DFT results

crystal  symmetry  system  measured  theory  remark  result
BaSr2GaO4F  I4/mcm  -  -  PBEsol  -  formation energy -2.88 eV per atom
Y3IrAl3SnGe  P-6  +0.75% uniaxial strain along [11-20]  -  SOGGA  -  density of states within about 0.2 eV of the Fermi level 0.267 states/eV per atom
HfZr3STe7  P3m1  -  -  LDA  -  density of states within about 0.4 eV of the Fermi level 0.333 states/eV per atom
IrCo3Ni4Ge4  P3m1  -  -  MACE-MPA-0 (machine-learned potential)  -  formation energy -0.16 eV per atom
xenon  P63/mmc  -  -  HSE06+D3  -  electron effective mass 0.45 electron masses
bismuthinite (bismuth(III) sulfide)  Pnma  +1.5% biaxial strain in the (100) plane  Bi2S3 (Pnma): electron mass = 0.76 m_e (polycrystal, 3.4e+19 carriers per cm³, 295 K)  rev-vdW-DF2  -  electron effective mass 0.42 electron masses
Ti2Al2C3  C2/m  -  -  r²SCAN  -  density 3.890 g/cm³; mean distance to the nearest neighbour 2.032 Å; lattice constant a 10.26 Å; lattice constant b 3.092 Å; lattice constant c 5.175 Å; β of the conventional cell 104.9 °
Pt3Mn4  R3  -  -  PBEsol+DMFT  not the ground state  largest lasting moment of a d shell in the paramagnet 3.865 μB; largest instantaneous moment of a d shell 3.974 μB